How well do first-principles methods describe (C2H7ON4)(C2N3) (C2/c)?

Volume
- calculated, r2SCAN+rVV10: 9.39 Å³/atom
- expt.: 9.76 Å³/atom (130 K, diffraction)